With r²SCAN, we obtain for SbInO₃ in Pnma an E_form of -1.50 eV atom⁻¹.
With LDA, we obtain for ZrTiAs₂ in P3̄m1 a N(E) within ~0.2 eV of EF of 0.745 states/eV per atom.
Calculations on thortveitite-type scandium pyrosilicate with r²SCAN (remark: doubtful: two programs disagree under PBEsol) yield a lattice thermal conductivity at room temperature, averaged over x, y and z of 10.28 W m⁻¹ K⁻¹ and a mean phonon thermal conductivity κph at room temperature, excluding phonon-isotope scattering of 10.29 W m⁻¹ K⁻¹. Measurements on Sc2Si2O7 (C2/m) find a thermal conductivity of 9.3 W/(m K) (polycrystal, 295 K, steady-state thermoreflectance).
Calculations on GaAl₂BSb₄ in Pm with r²SCAN+SOC yield a volume per atom of 26.2 Å³/atom.
With PBEsol, we obtain for Ag₉Li in P4/mmm a volume per atom of 16.4 Å³/atom.
With PBEsol, we obtain for ZnIn₂ZrN₄ in I4̄ a total (electronic + ionic) dielectric constant of 13.2.
With r²SCAN, we obtain for Al₃NPAs in Imm2 a polycrystalline transverse sound velocity of 4.285 km/s and a Debye temperature from elastic wave velocities of 551.0 K.
With HSE06, we obtain for VMo in P4/nmm a N(E) within ~0.2 eV of EF of 0.650 states/eV per atom and an average Fermi velocity of 6.120 10⁵ m/s.
With PBEsol, we obtain for GaSc₂BP₄ in Pm an E_form of -0.58 eV atom⁻¹.
With PBE0, we obtain for double perovskite MgLa₂GeO₆ (under an applied pressure of 20 GPa) a volume per atom of 10.6 Å³/atom.
With HSE06, we obtain for Nb₂GaAl₃ in R3̄m (under an applied pressure of 6 GPa) a frequency of the lowest Γ-point optical mode (negative values denote imaginary frequencies) of 104.4 1/cm.
With MACE-MPA-0 (machine-learned potential), we obtain for Fe3Ge in Fm-3m (+2% biaxial strain in the (110) plane) a volume per atom of 12.3 Å³/atom. In the lab, unstrained Fe3Ge (P63/mmc) shows a volume of 12.21 Å³/atom (diffraction).
With PBEsol, we obtain for Ba₂GaO₃Br in P4/nmm a reciprocal of the direction-averaged inverse hole effective mass of 1.820 m_0, a modulus of rigidity (Hill average) of 29.20 GPa, a Young's modulus (Voigt–Reuss–Hill average) of 71.19 GPa, a single-crystal elastic constant C11 of 110.9 GPa and a single-crystal elastic constant C12 of 68.58 GPa.
With r²SCAN, we obtain for RbAgZnS₂ in C2/c (cell parameters taken from RbNaZnS₂) a ⟨dNN⟩ of 2.650 Å and an average Ag-site bond length (4 nearest neighbors) of 2.677 Å.
With r²SCAN, we obtain for Hf₂BC in Amm2 a calculated density of 12.98 g/cm3, a ⟨dNN⟩ of 2.134 Å, a lattice constant a of 3.086 Å, a b-axis lattice constant of 3.439 Å, a lattice constant c of 9.155 Å and an average Hf-site bond length (7 nearest neighbors) of 2.511 Å.
Calculations on chalcopyrite copper gallium ditelluride with PET-OMat-S+D3(BJ) (machine-learned potential) yield a frequency of the lowest Γ-point optical mode (negative values denote imaginary frequencies) of 52.02 1/cm.